Computed values

| Compound | Symmetry | Case | Method | Remark | Result | lab value |
|---|---|---|---|---|---|---|
| Cs2ZnGe3S8 | P21/c, #14 | - | optB88-vdW | it relaxed far from the starting structure | volume 27.5 Å³ per atom | volume = 27.55 Å³/atom (293 K, diffraction) |
| magnesium plumbide | Fm-3m, #225 | - | r2SCAN-L | - | lattice constant a 6.828 Å | a = 6.85 Å (antifluorite) |
| rock-salt uranium monoxide | - | - | BEEF-vdW | - | formation energy -2.35 eV per atom | - |
| delafossite CuAlO2 | R-3m | - | B3LYP | - | formation energy -2.38 eV per atom | - |
| corundum-type vanadium(III) oxide | - | - | r2SCAN+D4 | - | elastic constant C33 365 GPa; elastic constant C44 99.5 GPa; elastic constant C66 92.9 GPa | C33 = 332 GPa (trigonal, single crystal, 293 K, ultrasonic), C44 = 80 GPa (high-temperature metallic phase, 273 K) |
| nickel orthotellurate | R3, #146 | - | vdW-DF2 | - | lattice constant a 5.264 Å; lattice constant c 14.215 Å | a = 5.103, c = 13.755 Å (diffraction) |
| spinel Sn3N4 | Fd-3m | - | revPBE+D3 | - | isotropic shear modulus 95.8 GPa; isotropic Young's modulus 242 GPa; isotropic Poisson's ratio 0.264; elastic constant C11 254 GPa; elastic constant C12 130 GPa; elastic constant C13 130 GPa | shear modulus = 64 GPa (γ, spinel, nanoindentation) |
| chalcopyrite-type zinc silicon phosphide | - | - | r2SCAN0 | - | calculated band gap 2.78 eV | band gap = 2.2 eV (approximate value) |
| Dy-211 (BaDy2CuO5) | - | on the r2SCAN+D4 structure | PBEsol+U | on the structure from r²SCAN+D4 | electronic permittivity 5.22 | - |
| Pb3Bi(PO4)3 | Cc, #9 | - | HSE | - | volume 15.2 Å³ per atom | - |
| W | Im-3m | - | r2SCANh | - | Debye temperature 401 K | Debye temperature = 400 K (calorimetric, low-temperature limit) |
| A15 Cr3Ga | - | - | SCAN | - | spin moment of Cr 2.88 μB | - |
| PdCrO2 | R-3m | - | r2SCAN0 | in its own antiferromagnetic order | net magnetic moment 0.00 μB per atom | - |
| B1 titanium carbide | - | - | B3LYP | - | volume 10.2 Å³ per atom | volume = 10.13 Å³/atom (diffraction) |
| gamma-copper(I) bromide | - | on the r2SCAN structure | HLE17 | - | calculated least direct gap 2.01 eV | band gap = 2.91 eV (γ, 298 K, direct) |
| Ba | Im-3m | - | HSE | - | Debye temperature 103 K | Debye temperature = 110 K (compiled low-temperature limit) |
| thulium phosphate | I41/amd, #141 | - | revTPSS | 4f levels left out | calculated band gap 6.24 eV | - |
| sodium iodide | Fm-3m, #225 | - | DFT-LDA | - | electronic permittivity 3.63 | electronic permittivity = 3.01 (293 K) |
| NiAs-type PtSn | - | - | r²SCAN | - | formation energy -0.62 eV per atom | formation enthalpy = -117.2 kJ/mol (298 K, direct calorimetry) |
| ilmenite sodium bismuthate | R-3, #148 | - | BLYP | - | lattice constant a 5.741 Å; lattice constant c 16.438 Å | a = 5.567, c = 15.989 Å (ilmenite, powder neutron diffraction) |
| LaFe4Sb12 | Im-3, #204 | - | AM05 | - | bulk modulus 98 GPa | bulk modulus = 89 GPa (skutterudite, 298 K, 99% dense) |
| Re3B | Cmcm, #63 | - | RPBE | - | volume 12.7 Å³ per atom | volume = 12.21 Å³/atom (diffraction) |
| paraelectric antimony sulfoiodide | - | - | r2SCAN-L | - | volume 31.9 Å³ per atom | volume = 29.73 Å³/atom (diffraction) |
| B1 lead telluride | - | - | optB86b-vdW | - | bulk modulus 42 GPa | bulk modulus = 39.8 GPa |
| europium phosphate | P21/c, #14 | - | BEEF-vdW | - | net magnetic moment 1.00 μB per atom | - |
| magnesite (magnesium carbonate) | - | - | rev-vdW-DF2 | - | calculated least direct gap 5.63 eV | - |
| full-Heusler Ni2TiIn | - | - | AM05 | - | net magnetic moment 0.00 μB per atom | - |
| InSb2Se4Br | C2/m | - | r2SCAN, corrected for spin-orbit coupling | - | formation energy -0.50 eV per atom | - |
| NaSi3BO8 | P-1 | - | rVV10 | - | bulk modulus 76 GPa | bulk modulus = 69 GPa (reedmergnerite, single crystal, high-pressure X-ray diffraction) |
| C15 LuRh2 | - | - | r²SCAN | - | net magnetic moment 0.00 μB per atom | - |
| Li3NiCoMnO6 | C2, #5 | - | optB88-vdW | - | formation energy -1.84 eV per atom | - |
| PbCl2-type thorium disulfide | Pnma, #62 | - | DFT-LDA | - | volume 21.3 Å³ per atom | volume = 22.25 Å³/atom (diffraction) |